* GaN: GaN with 1 C and 1 Mg added, and 2 Ga and 1 N removed, in charge state −2, structure 6503fc: r²SCAN E − E_start -0.15 eV
* ThRh (Cmcm), (010)-oriented surface: r2SCAN+rVV10 work function φ 4.0 eV
* AcAlSi (C2/m): r²SCAN magnetic moment per atom 0.0 μB per atom
* CaNi4In (F-43m): r²SCAN theoretical density 7.61 g/cc, energy above the convex hull of competing phases 22 meV/atom, cohesive energy per atom 4.02 eV atom⁻¹, Fermi-level density of states 0.59 per eV per atom
* C15 LaOs2, (110)-oriented surface: GGA-PBE work function φ 3.4 eV
* Ca3AsN (Im-3): r²SCAN magnetic moment per atom 0.0 μB per atom
* strained Si(111) (+1.4%) functionalized with ⅔ monolayer of Sb and ⅓ monolayer of H: our DFT code (r2SCAN) ionisation potential 4.98 eV, electron affinity (EA) 4.32 eV
* SD-Li2PO2N: r²SCAN magnetic moment per atom 0.0 μB per atom
* Mg(ClO4)2·4H2O (C2/m): r2SCAN+rVV10 theoretical direct band gap 6.26 eV
* ZnTe, doped with 10^16.9 cm⁻³ Ag, grown at 620 °C with anion share 1: VASP (PBEsol) log₁₀(p/cm⁻³) 18.52, acceptor ionisation energy 0.0579 eV, dopant supersaturation -0.865 eV
* LiHg3 (P6_3/mmc): r²SCAN volume 21 Å³ per atom
* GaAs grown in a hydrogen ambient (10^−1 bar, 720 °C, anion share 0.5) with Zn at a doping level of 10^17.85 cm⁻³ and given a post-growth anneal at 400 °C: VASP (PBEsol with hybrid band edges) (remark: in holes, at the solubility limit) log10 doping limit (cm⁻³) 19.72
* Ca2MgH6 (I4/mmm): GGA-PBEsol theoretical density 1.92 g/cc
* fluorite-type MgF2 (Fm-3m): r²SCAN magnetic moment per atom 0.0 μB per atom
* AgCuZnBr4 (Pc): GGA-PBEsol theoretical density 4.95 g/cc
* Sn3O4 (P21/c): HSE theoretical band-gap energy 2.5 eV; vs measured: Sn3O4 (P21/c): band gap = 2.46 eV (powder, nanostructure, UV-vis diffuse reflectance)